Calculated properties

SnNb2O7 (No. 15) / r2SCAN+rVV10 / average volume per atom 11.9 Å³ per atom
ThVB4 (No. 65) / r²SCAN / average volume per atom 11.0 Å³ per atom
Sc2VC2 (P-3m1), no spin / r²SCAN / average volume per atom 13.4 Å³ per atom
ZrV2O5 (No. 15) / r2SCAN+U / average volume per atom 11.4 Å³ per atom
ordered LuFe2Sn0.5Ge0.5Si (No. 38) / r²SCAN / average volume per atom 16.6 Å³ per atom
AlV2O4 (No. 109) / r2SCANh / average volume per atom 10.0 Å³ per atom [measured: AlV2O4 (Fd-3m): volume 9.82 Å³/atom (diffraction)]
BaTi2O4 (No. 38) / r2SCAN+U / average volume per atom 12.6 Å³ per atom
Al2O2(CO3) (P21/c) / r2SCAN+rVV10 / average volume per atom 10.2 Å³ per atom
Ti4CrC3 (No. 57) / r²SCAN / average volume per atom 12.2 Å³ per atom
Y2CrNiSi4 (No. 59) / r²SCAN / average volume per atom 16.9 Å³ per atom
Zr3C (No. 160) / r²SCAN / average volume per atom 19.1 Å³ per atom
TiSnO2 (No. 166) / r2SCAN+U+rVV10 / average volume per atom 14.1 Å³ per atom
CsMgBe3F9 (No. 188) / r²SCAN / average volume per atom 13.7 Å³ per atom
Mn2Sc2Se5 (R3m) / r2SCAN+rVV10 / average volume per atom 23.2 Å³ per atom
ZnAuF3 (No. 29) / r2SCAN+rVV10 / average volume per atom 13.0 Å³ per atom
AlCr2TiN4 (No. 156) / r²SCAN / average volume per atom 9.5 Å³ per atom
Ni2Pd2Pt (R-3m) / r²SCAN / average volume per atom 13.7 Å³ per atom
TiNb2O7 (P21/c), no spin / r2SCAN+rVV10 / average volume per atom 11.4 Å³ per atom
CoMn2S3 (Pmmn) / r2SCAN+rVV10 / average volume per atom 17.7 Å³ per atom
PtGeO3 (R-3m) / r²SCAN / average volume per atom 12.1 Å³ per atom
La7Zr5Os3O28 (R-3m) / r²SCAN / average volume per atom 14.1 Å³ per atom
CrRuTe3 (No. 11) / r2SCAN+rVV10 / average volume per atom 23.3 Å³ per atom
ScNi2Pd4 (No. 65) / GGA-PBEsol / average volume per atom 13.8 Å³ per atom
HfMo2O5 (No. 2) / r²SCAN / average volume per atom 11.8 Å³ per atom
Y3N (No. 156) / r²SCAN / average volume per atom 23.8 Å³ per atom
CmPS3 (Pna21) / r2SCAN+rVV10 / average volume per atom 21.3 Å³ per atom
NaCa3Mn8Si8 (No. 123) / r²SCAN / average volume per atom 17.6 Å³ per atom
SrAlO2F (No. 33) / r²SCAN / average volume per atom 13.7 Å³ per atom
Mo20O49 (No. 1) / r2SCAN+U / average volume per atom 17.8 Å³ per atom
NiIn2Te4 (No. 164) / r²SCAN / average volume per atom 32.6 Å³ per atom
Ge4As2S (No. 166) / r2SCAN+rVV10 / average volume per atom 19.7 Å³ per atom
Pt4CuSb3 (No. 1) / r2SCAN+rVV10 / average volume per atom 18.6 Å³ per atom